Calculated properties

formula & symmetry & method & volume [Å³ per atom] & experiment \\
\hline
cadmium oxide & P63/mmc & HSE06 & 15.3 & CdO (Fm-3m): volume = 12.94 Å³/atom (diffraction) \\